CoAl3 intermetallic (Pm-3m), under uniaxial strain of -2.4% in the [111] direction; GGA-PBEsol; volume 13 Å³ per atom
AlB5N6 (P-62m); HSE06@PBE; calculated smallest direct gap 5.235 eV
CdBr2 (cadmium bromide), two-dimensional crystal, lattice fixed to that of CdCl2; GGA-PBE; electron effective mass 0.38 electron masses
VO2 (vanadium oxide) (P4_2/mnm), lattice fixed to that of NbO2; GGA-PBE; magnetic moment 0.3 μB per atom
ordered In0.5Ga0.5S (R3m), lattice fixed to that of InGaSe2; optB88-vdW; calculated smallest direct gap 0.374 eV
ZrGeSiO6 (P2); r²SCAN; density 2.919 g/cm³; mean distance to the nearest neighbour 1.693 Å; lattice constant a 5.313 Å; lattice constant b 6.124 Å; lattice constant c 5.652 Å; β of the conventional cell 117.0 °
ordered Sn0.5Si0.5O2 (I4_1/a); revTPSS (remark: doubtful); hole mass (harmonic mean over directions) 6.178 m_e
SiZrO4 (P-4m2), at 3 GPa; PBE0@PBE; calculated smallest direct gap 4.754 eV
WC-type MoN; SevenNet-l3i5 (machine-learned potential); volume 10 Å³ per atom; vs experiment: MoN (P63mc): volume = 10.01 Å³/atom (diffraction)
cubic O3SnSr (Pm-3m); rigid-ion Morse (force field); volume 13 Å³ per atom; vs experiment: O3SnSr (Pnma): volume = 13.13 Å³/atom (diffraction)
Sr2BiTaO6 (strontium bismuth tantalum oxide) (R-3); r²SCAN; calculated band gap 2.7 eV
ordered Ga0.5Al0.5As0.5Sb0.5 (R3m), +1.5% shear deformation between [1-100] and [11-20]; PBE+D3(BJ); energy relative to the unstrained cell 0.466 meV/atom; shear stress 0.554 GPa